Calculated properties

Within DFT-HSE06, Cs2OsO2F4 [C2/m, no. 12] is found to have a computed bandgap energy of 3.17 eV.
ordered Zr0.5Ti0.5O2 [Pmc21, no. 26] was studied in DFT-PBEsol, where its computed direct band gap equals 3.123 eV. Measurements on Zr0.5Ti0.5O2 (alloy, Pbcn) find a band gap of 3.65 eV (diffuse reflectance at room temperature).
Within DFT-r2SCAN, ordered Ge0.25Si0.75 [P3m1, no. 156] (under an applied pressure of 8 GPa) is found to have a mean atomic volume of 19.2 Å^3/atom.
BaCuSi [P63/mmc, no. 194] was studied in DFT-PBEsol, where its formation energy from the elements equals -0.28 eV per atom.
SbTe5 [P2/m, no. 10] was studied in DFT (LDA), where its mean atomic volume equals 31.3 Å^3/atom.
Within DFT-PBEsol, B3GaP4 [P3m1, no. 156] is found to have a bulk modulus of 133 GPa.
MgZnGeSe2S2 [C2, no. 5] was studied in PBEsol+D3(BJ), where its energy of mixing ΔE_mix (reference states: MgZnGeS4 and MgZnGeSe4, both in space group I-4) equals 4.482 meV per atom.
Mg3Au2Ag [P4/mmm, no. 123] was studied in DFT-PBEsol, where its bulk resistivity × MFP, basal plane equals 9.504 10⁻¹⁶ Ω m², its ρ × λ parallel to the c axis equals 10.36 10⁻¹⁶ Ω m², its polycrystalline Poisson's ratio ν (Hill average) equals 0.323, its longitudinal sound velocity vl (polycrystalline) equals 3.778 km s⁻¹, its vt (polycrystal) equals 1.932 km s⁻¹ and its elastic Debye temperature θD equals 248.7 K.
MgZn2In2O6 [R3m, no. 160] (at the lattice parameters of CdZn2In2O6) was studied in DFT-HSE06, where its computed bandgap energy equals 2.21 eV.
CsKPH [P3m1, no. 156] was studied in DFT-PBEsol, where its me* equals 0.33 m_0.
AgZn3InO5 [P1, no. 1] was studied in DFT-r2SCAN, where its bulk modulus equals 127 GPa.
LaScGa2 [P4/mmm] was studied in DFT-PBEsol, where its lowest zone-center optical phonon frequency (negative if imaginary) equals 88.92 cm^-1.
Ba2CdIn [Fm-3m, no. 225] (at the lattice parameters of Ba2ZnIn) was studied in DFT-PBEsol, where its computed bandgap energy equals 0.00 eV.
Ti2TaMo3 [Cmmm] (+1% uniaxial strain along [100]) was studied in PET-OMAD-S (machine-learned potential), where its lowest zone-center optical phonon frequency (negative if imaginary) equals 116.3 cm^-1.
AlNO4 [P21] was studied in DFT-HSE06 (remark: without LO-TO splitting), where its ω_max(Γ) equals 1183 cm^-1.
Within DFT-r2SCAN, ordered CsAuZnTe1.5Se0.5 [Cm, no. 8] is found to have a mean atomic volume of 33.7 Å^3/atom.
ordered RbSi0.5Ge0.5H3 [Pm, no. 6] was studied in DFT-PBEsol, where its εs equals 7.0.
AgAuN4Te2 [P-1, no. 2] was studied in DSH+SOC, where its computed bandgap energy equals 0.73 eV.
Within r2SCAN-L, TiAgCu4 [F-43m, no. 216] is found to have a formation energy from the elements of -0.02 eV per atom.
Within HSE12s, HfSnPtSe6 [R3, no. 146] (under an applied pressure of 3 GPa) is found to have a computed direct band gap of 1.611 eV.
Within DFT-HSE06, CuP [Cmcm] is found to have a computed bandgap energy of 0.00 eV.
Within DFT-r2SCAN, TaRu3Zn2 [P4/mmm, no. 123] is found to have a near-Fermi-level density of states (DOS, window half-width ≈ 0.4 eV) of 0.701 states/eV per atom and a maximum phonon frequency at Γ (simulation cell) of 247.3 cm^-1.
CsAuF6 [R-3m, no. 166] (under biaxial strain of -1% in the (0001) plane) was studied in r2SCAN+SOC, where its mean atomic volume equals 18.3 Å^3/atom.
Within DFT-PBEsol, HfV3B8 [P6/mmm, no. 191] (remark: without LO-TO splitting) is found to have an ω_max(Γ) of 898 cm^-1.
Within DFT-PBEsol, Cs2RbKCl3F [Pm, no. 6] is found to have a bulk modulus of 10 GPa.
WVC2 [Amm2] was studied in DFT-r2SCAN, where its mean atomic volume equals 9.8 Å^3/atom.
Within OFR2, ordered Zr0.5Hf0.5S1.5Te0.5 [P3m1, no. 156] is found to have a computed bandgap energy of 0.00 eV.
InGa4N2As3 [R3m, no. 160] was studied in DFT-PBEsol, where its mean atomic volume equals 18.8 Å^3/atom.
TiSi2C3 [P3m1, no. 156] was studied in RPA@PBEsol (remark: doubtful: it includes the strain energy of another functional's geometry), where its formation energy from the elements equals -0.17 eV per atom.
ordered CaSe0.25Te0.75 [Cmmm, no. 65] (under uniaxial strain of -3% in the [010] direction) was studied in DFT (LDA), where its computed bandgap energy equals 1.32 eV.
Within DFT-r2SCAN, ordered Cs1.5Li1.5Sb [R-3m, no. 166] is found to have a hole eff. mass (directional harmonic avg.) of 1.434 m_0.
Within DFT-r2SCAN, AuCl [I41/amd, no. 141] (under biaxial strain of -1.5% in the (001) plane) is found to have a strain energy per atom of 1.136 meV per atom and an average in-plane normal stress (+ tensile, − compressive) of -0.381 GPa.